EuMg2Sb2 in P-3m1 (on the r2SCAN+rVV10 structure) was studied in B3LYP, where its calculated minimum direct energy gap equals 2.15 eV.

fluorite CdF2 in Fm-3m was studied in PBE, where its longitudinal velocity of sound equals 4.61 km s⁻¹, its shear-wave speed equals 2.09 km s⁻¹ and its ΘD equals 284 K. As measured, it has a longitudinal speed of sound of 4.829 km/s (fluorite, 295 K, Hill average of single-crystal constants, ultrasonic pulse), a transverse speed of sound of 2.26 km/s (fluorite, 295 K, Hill average of single-crystal constants, ultrasonic pulse) and a Debye temperature of 337 K (fluorite, from elastic constants).

Within r2SCAN, B2 RuHf in No. 221 is found to have an enthalpy of formation of -0.88 eV per atom. Measurements on it find a formation enthalpy of -184 kJ/mol (by calorimetry).

cubic boron arsenide in No. 216 was studied in MS2, where its cell volume per atom equals 13.4 A^3/atom. When it is measured, the volume is 13.63 Å³/atom (diffraction).

Na3MoO4Cl in P4/nmm was studied in MS2, where its a-axis lattice constant equals 7.455 Å and its lattice constant c equals 5.301 Å. As measured, Na3MoO4Cl (P4/nmm) has a = 7.494, c = 5.341 Å (296 K, diffraction).

cubic BaZrO3 in Pm-3m was studied in B3LYP, where its calculated bandgap equals 5.02 eV. In experiments on BaZrO3 (Pm-3m), the band gap is 5.33 eV (cubic perovskite).

Within r2SCANh, Pb2RbCl5 in No. 14 is found to have an enthalpy of formation of -1.64 eV per atom.

alpha-BeCl2 in Ibam was studied in revPBE+D3, where its cell volume per atom equals 21.5 A^3/atom. In experiments on it, the volume is 22.58 Å³/atom (diffraction).

Within HSE06, kotoite-type magnesium orthoborate is found to have a calculated bandgap of 7.26 eV.

CrPdO2 delafossite was studied in vdW-DF-cx, where its bulk modulus K equals 181 GPa.

Within BEEF-vdW, scheelite hafnium germanate is found to have an enthalpy of formation of -2.55 eV per atom.

Within revPBE, huebnerite manganese tungstate (remark: in its own antiferromagnetic order) is found to have a net magnetization of 0.00 Bohr magnetons per atom.